Calculated properties

Crystal, Symmetry, System, Theory, Result, measured
fluorite cadmium fluoride, Fm-3m, "(111) surface, 9.3 Å film", PBEsol, calculated bandgap energy 3.13 eV, "bulk CdF2 (Fm-3m): band gap = 7.8 eV (an indirect gap, at an unstated temperature)"
trigonal Ga3AlSb4, P3m1, "As-on-Sb substitution (AsSb) (site 1 of 4), 1 in 16", MACE-MPA-0 (machine-learned potential), substitutional energy -0.21 eV, -